SrSnTeO₆ (space group P312, no. 149); r2SCAN; ΔHf -2.0 eV atom⁻¹
ordered CoGe₀.₀₆₂₅Si₀.₉₃₇₅ (space group Fm3̄m, no. 225); r2SCAN; ΔHf -0.3 eV atom⁻¹
V₃Te₄Se₂ (space group C2/m, no. 12); r2SCAN+rVV10; ΔHf -0.6 eV atom⁻¹
Cu₂SiTe₂Se (space group Cmc2₁, no. 36); r2SCAN; ΔHf -0.2 eV atom⁻¹
Ti₂NbBi (space group P4/mmm, no. 123); r2SCAN; ΔHf -0.2 eV atom⁻¹
Ti3NbIr2 (space group Cmmm); r2SCAN; ΔHf -0.7 eV atom⁻¹
Mg4Hg11CoS16 (space group I-42m); r2SCAN+rVV10; ΔHf -0.6 eV atom⁻¹
PdSiSe₃ (space group C2/m, no. 12); r2SCAN; ΔHf -0.3 eV atom⁻¹
Gd₂W₄O₁₅ (space group P2₁/c, no. 14); r2SCAN+U; ΔHf -2.6 eV atom⁻¹
AgSc₅S₈ (space group F4̄3m, no. 216); r2SCAN; ΔHf -1.9 eV atom⁻¹
MgIrO4 (space group P21/c); PBEsol; ΔHf -1.4 eV atom⁻¹
Cd15RhO8Te8 (space group C2); r2SCAN; ΔHf -0.7 eV atom⁻¹
LaY₂Te₄ (space group Cmcm, no. 63); r2SCAN+rVV10; ΔHf -1.7 eV atom⁻¹
Ba₄CaSnSi₈B₄O₂₈ (space group Fmm2, no. 42); PBE0; ΔHf -2.9 eV atom⁻¹
HgGeSb2 (space group I-42d); r2SCAN+rVV10; ΔHf 0.1 eV atom⁻¹
V₄W₃Al (space group Pmmm, no. 47); r2SCAN; ΔHf -0.1 eV atom⁻¹
β-Li₃AsO₄; PBE0; ΔHf -2.0 eV atom⁻¹ [measured: formation enthalpy -1702 kJ/mol, or -2.205 eV/atom (298 K, Barin's thermochemical tables)]
HfTe₅ (space group Cmcm, no. 63); r2SCAN+D4; ΔHf -0.5 eV atom⁻¹
UOs2Si2 (space group I4/mmm); r2SCAN; ΔHf -0.7 eV atom⁻¹
Li₃Mo₁₅Se₁₉ (space group P2₁/m, no. 11); r2SCAN; ΔHf -0.7 eV atom⁻¹
Cu2HfSn (space group Fm-3m); r2SCAN; ΔHf -0.1 eV atom⁻¹
pyrite-type MgSe₂ (space group Pa3̄, no. 205); r2SCAN+rVV10; ΔHf -1.0 eV atom⁻¹
CuRhSnS4 (space group Imma); r2SCAN+rVV10; ΔHf -0.6 eV atom⁻¹
Pb₇ScTi₈O₂₄ (space group P4mm, no. 99); r2SCAN; ΔHf -2.6 eV atom⁻¹